Simulation summary

[DFT (LDA)] beta-HgS (F-43m): V/N = 24.8 Å³ per atom [experiment: volume 25.05 Å³/atom (diffraction)]